Computed values

body-centered orthorhombic BeH2 by r²SCAN+rVV10 → G (polycrystalline average) 27.3 GPa, isotropic Young's modulus 62.4 GPa, polycrystalline Poisson's ratio ν 0.141, stiffness matrix element C11 54.9 GPa, stiffness matrix element C12 3.3 GPa, stiffness matrix element C13 3.9 GPa
monoclinic WO3 (P21/c), on the r2SCAN structure by HSE06 hybrid DFT → calculated smallest direct band-gap energy E_g,dir 2.93 eV; vs expt.: smallest direct gap 3.5 eV (direct optical gap, photoelectrochemical)
RbAuI3 (C2/m), on the r2SCAN+rVV10 structure by DD-r²SCANH → calculated smallest direct band-gap energy E_g,dir 1.03 eV
Sc2Al (P63/mmc) by r2SCAN meta-GGA → a-axis length 4.889 Å, c lattice constant 6.165 Å; vs expt.: a = 4.888, c = 6.166 Å (Ni2In type, powder, X-ray diffraction)
chalcopyrite CuGaTe2 (I-42d) by revPBE+D3 → stiffness matrix element C33 77.4 GPa, stiffness matrix element C44 34.7 GPa, stiffness matrix element C66 35.4 GPa
K3Mo10O30 (C2/m) by DFT (PBEsol) → heat of formation -2.05 eV atom⁻¹
CdCl2-type NiCl2 by optB88-vdW → Ni spin moment 1.46 Bohr magnetons; vs expt.: ordered moment 2.11 μB (for Ni)
tetragonal Bi2O2Se (No. 139), structure relaxed at the r²SCAN level by r²SCAN with independent particles and G0W0's gap, at 589 nm → optical index n 3.85, birefringence δ 0.794
triclinic Hg7InS6Cl5 (No. 2), lattice parameters and atomic positions from r2SCAN+rVV10 by an optimally tuned hybrid with spin-orbit coupling → calculated smallest direct band-gap energy E_g,dir 2.95 eV
alpha-SnSe (No. 62) by r2SCAN meta-GGA → binding energy per atom relative to free atoms 3.33 eV atom⁻¹; vs expt.: cohesive energy 619 kJ/mol (heats of formation)
orthorhombic BiO(IO3) (No. 29) by revTPSS → a-axis length 5.645 Å, length of lattice vector b 11.085 Å, c lattice constant 5.724 Å; vs expt.: a = 5.658, b = 11.039, c = 5.748 Å (296 K, diffraction, on the paper's own axes)
orthorhombic Li2Mo2O5(SeO3)2 (No. 31), structure relaxed at the r²SCAN level by B3LYP → calculated VBM–CBM gap 4.05 eV